Simulation summary

HSE06 hybrid DFT predicts that a sheet of Ge3Bi3SbAs2Se12 (remark: doubtful) has an ionization potential of 5.0 eV.
As measured, PbTe (Fm-3m) has an ionisation energy of 5 eV (sum of gap and electron affinity). DFT (PBE) predicts that a (110) slab of B1 PbTe (4.6 Å slab) has an ionization potential of 4.8 eV.
As measured, Bi2Te3 (R-3m) has an ionisation energy of 5.3 eV (photoemission threshold). DFT-LDA gives a two-dimensional structure of rhombohedral Bi2Te3 (R-3m) (number of layers: 2) an ionization potential of 5.2 eV.
DFT (PBEsol) gives a (110) film of CdGeAs2 (about 8 Å thick (on the ordered crystal's own axes), with Bi for the outermost As) an ionization potential of 4.4 eV.
r²SCAN+D3(BJ) predicts that a two-dimensional structure of monoclinic ordered WSe1.5S0.5 (Cm) (1-layer) has an ionization potential of 5.4 eV.
PBE+D3 gives a (11-20) slab of trigonal MgGeN2 (P3m1) (9.6 Å slab) an ionization potential of 4.6 eV.
DFT-LDA predicts that a two-dimensional structure of BiSbSe2Te has an ionization potential of 5.7 eV.
SCAN predicts that the (111) surface of Mg2OsH6 (Fm-3m) (11.5 Å film) has an ionization potential of 5.3 eV.
HSE06 hybrid DFT predicts that a (11-20) slab of rhombohedral Be3ZnS2Te2 (R3m) (9.6 Å slab) has an ionization potential of 5.9 eV.
DFT (PBEsol) gives a (11-20) slab of trigonal InGaAsSb (P3m1) (6.5 Å slab) an ionization potential of 5.0 eV.
HSE06@PBE predicts that a sheet of PtSTe (remark: doubtful) has an ionization potential of 6.6 eV.
Experiment gives In2O3 (Ia-3) an ionisation energy of 8.15 eV. DFT (PBE) gives a (0001) slab of corundum-type In2O3 (R-3c) (4.9 Å slab) an ionization potential of 5.6 eV.
TPSS gives a (100) slab of orthorhombic CsCNS (Pnma) (4.1 Å slab) an ionization potential of 5.9 eV.
DFT (PBE) gives a (100) slab of polar orthorhombic ZrO2 (5.3 Å slab) an ionization potential of 7.3 eV.
As measured, the (110) surface of ZnS (F-43m) has an ionisation energy of 7.5 eV ((110) face, photoemission). WC gives the (110) surface of zinc-blende ZnS (F-43m) (9.5 Å film) an ionization potential of 6.0 eV.
Experimentally, MoS2 (2H monolayer, P63/mmc) has an ionisation energy of 6.02 eV (monolayer, UPS). DFT-LDA predicts that a two-dimensional structure of 3R-MoS2 (R3m) (number of layers: 5) (remark: doubtful) has an ionization potential of 5.4 eV.
LAK gives a two-dimensional structure of monoclinic In6Se5S (Cm) (number of layers: 2) (remark: doubtful) an ionization potential of 6.0 eV.
DFT (PBE) gives a (001) slab of monoclinic Hg2P3Cl (C2/c) (11.2 Å slab) an ionization potential of 5.1 eV.
HSE06@PBE gives a (001) slab of monoclinic ordered Hf0.5Zr0.5O2 (P21/c) (8.1 Å slab) an ionization potential of 7.5 eV.
DFT (PBEsol) predicts that a (110) slab of zinc-blende Si0.5Ge0.5 (hydrogen-terminated film, 17.7 Å thick) has an ionization potential of 4.4 eV.
PBE+D3(BJ) predicts that a two-dimensional structure of hexagonal SnSSe (P63mc) (1-layer) (remark: doubtful) has an ionization potential of 6.3 eV.
DFT-LDA predicts that a (010) slab of monoclinic La2YScO6 (Cm) (7.5 Å slab) has an ionization potential of 4.6 eV.
RPBE gives a (110) slab of rock-salt SrTe (7.1 Å slab) an ionization potential of 3.7 eV.
r²SCAN+D3(BJ) predicts that a two-dimensional structure of monoclinic InGa5Te6 (Cm) (1-layer) has an ionization potential of 5.2 eV.